First-principles data

r2SCAN+U gives Ti4O6NF (space group Cm, no. 8) a net spin moment of 0.00 μB/atom. r2SCAN, with a core hole predicts that Ni2Cu3 (space group C2/m, no. 12) (element: Ni) has a mean Ni 2p3/2 BE (with core hole) of 851.82 eV and a ΔE_B of Ni 2p3/2 (max − min over sites) of 0.00 eV. r2SCAN gives HfTiO4 (space group P2/c, no. 13) an E_form of -3.57 eV atom⁻¹. As measured, HfTiO4 (orthorhombic alpha-PbO2 type, disordered, Pbcn) has a formation enthalpy of -2034 kJ/mol (powder, 298 K, oxide-melt solution calorimetry with tabulated oxide enthalpies). r2SCAN+rVV10 predicts that a BaAu2SiTe4(010) slab (space group I222, no. 23) has a valence band maximum below the vacuum level of 5.30 eV. r2SCAN gives HfZrN2 (space group R-3m, no. 166) a net transport spin polarization along the majority-spin direction of 0.00 %, a minimum plasma frequency over all directions of 2.55 eV, a ħω_p (largest principal component) of 3.31 eV, a bulk resistivity times mean free path, ρ_0λ of 28.2 10⁻¹⁶ Ω m², a ρλ figure of merit along the optimum axis of 23.9 10⁻¹⁶ Ω m² and a ρ × λ (worst-case axis) of 43.8 10⁻¹⁶ Ω m². r2SCAN gives Se6S2 (space group Fddd, no. 70) a volume per atom of 32.2 Å³/atom. r2SCAN+U predicts that SrCu10O6 (space group Aea2) has a net spin moment of 0.00 μB/atom. r2SCAN predicts that a GaAl4As5(132) slab (space group I-4, no. 82) has a surface energy σ of 0.83 J m-2. r2SCAN predicts that Ti3Ta2Ge3 (space group P63/mcm, no. 193) has a calculated density of 9.01 g/cm³, a signed distance to the hull of all other phases (positive above) of 33 meV/atom, an E_coh per atom of 5.78 eV atom⁻¹ and a density of states at the Fermi level of 0.65 per eV per atom. r2SCAN gives Sc6Sb2SeBr6 (space group P-31m, no. 162) an E_form of -1.61 eV atom⁻¹. r2SCAN gives Ta5GaSn2 (space group I4/mcm) a volume per atom of 18.1 Å³/atom. r2SCAN gives the (001) surface of TbReCo (space group Imma) a surface energy σ of 2.11 J m-2. HSE06 predicts that CdBe5Se6 (space group P-4m2) has a volume per atom of 18.7 Å³/atom. r2SCAN predicts that a K3TaNb2(BO3)6(0001) slab (space group P-1, no. 2) (same orientation, cut at a different position) (remark: may be polar) has a surface energy σ of 0.85 J m-2. HSE06 gives PbGe3O8 (space group Cmmm, no. 65) a calculated electronic band gap of 2.20 eV. PBEsol predicts that TlTiSe2 (space group P63/mmc, no. 194) has a calculated density of 7.54 g/cm³, a signed distance to the hull of all other phases (positive above) of 21 meV/atom and a density of states at the Fermi level of 0.65 per eV per atom. r2SCAN+rVV10 predicts that rutile-type TaO2 has a calculated density of 10.12 g/cm³, a signed distance to the hull of all other phases (positive above) of 84 meV/atom, an E_coh per atom of 7.53 eV atom⁻¹ and a density of states at the Fermi level of 0.37 per eV per atom. Experiment gives it a density of 10 g/cm³ (tetragonal, 298 K). r2SCAN predicts that RuZn5 (space group Immm, no. 71) has a volume per atom of 13.6 Å³/atom. r2SCAN+U predicts that CoAlO3 (space group R3c, no. 161) (spin-unpolarized) has an E_form of -2.29 eV atom⁻¹. r2SCAN predicts that an YbCu2Al(11-20) slab (space group P63/mmc, no. 194) has a work function Φ of 4.02 eV. r2SCAN gives V3Co2PN (space group P4/mmm, no. 123) a volume per atom of 11.1 Å³/atom. r2SCAN+rVV10 gives Na2S3 (space group C2, no. 5) a calculated density of 2.18 g/cm³, a signed distance to the hull of all other phases (positive above) of 16 meV/atom and an E_coh per atom of 3.12 eV atom⁻¹. r2SCAN gives Fe3CoAs4 (space group Pm) a bulk modulus K of 94 GPa. r2SCAN+rVV10 gives a KBa3Hf2Nb2O12(10-14) slab (space group R-3m, no. 166) a surface energy σ of 1.34 J m-2. ensemble Monte Carlo (on r2SCAN's valleys corrected by HSE06) gives Li2Cd3GeTe3Se2S (space group Cm, no. 8) (remark: with couplings borrowed from higher states) a (v_peak − v_d(2E_peak))/v_peak for electrons of 10 %, a peak electron drift velocity of 0.34 10⁷ cm/s, a field strength at which the electron drift velocity rises to 90% of its maximum of 330 kV/cm, a μ_e along the field (Monte Carlo) of 19 cm² V⁻¹ s⁻¹, an electron ⟨E⟩ at 100 kV/cm of 0.052 eV and an average electron velocity over the first 50 nm at 100 kV/cm of 0.16 10⁷ cm/s. anisotropic Eliashberg theory in r2SCAN gives PdBe2 (space group P63/mmc) (spin-orbit: if heavy) a superconducting transition temperature from anisotropic Eliashberg theory in r2SCAN, including any correction for spin-orbit coupling of 0.3 K. HSE06 predicts that HgIn2Se2 (space group P-6m2, no. 187) has a calculated electronic band gap of 1.28 eV. perturbation theory (r2SCAN) predicts that Hg4As3P5 (space group P1, no. 1) (temperature: 600, bands: hse06, carriers: holes, doping: 19) has an electronic relative permittivity ε_el provided to AMSET of 12.6. r2SCAN predicts that filled skutterudite BaRu4P12 has a calculated electronic band gap of 0.00 eV. HSE06 predicts that CsCuTe (space group P63/mmc, no. 194) has a calculated minimum direct energy gap of 1.56 eV and a calculated band gap including spin-orbit coupling of 1.32 eV. Boltzmann equation in PET-MAD, on a structure that the potential relaxed and DFT didn't gives Li2CuInP2 (space group P-4m2, no. 115) (temperature: 300) a mean lattice thermal conductivity κ_L at room temperature (BTE, machine learning potential) of 3.30 W/mK, a largest principal value of the lattice thermal conductivity tensor at room temperature (machine learning interatomic potential, phonon BTE) of 3.64 W/mK, a phonon thermal conductivity κ_ph in the direction where it is lowest, from the Boltzmann equation with an ML potential at room temperature of 2.62 W/mK, a κ_ph anisotropy ratio (max/min, 300 K, MLFF + BTE) of 1.39, an average lattice thermal conductivity without isotope scattering at room temperature from the Boltzmann transport equation with a machine-learned interatomic potential of 3.33 W/mK and a mean frequency-normalised phonon linewidth at room temperature from MLIP-based Boltzmann transport of 5.21 %. r2SCAN predicts that HfTi3Ir4Sn4 (space group P-43m, no. 215) has a volume per atom of 20.0 Å³/atom.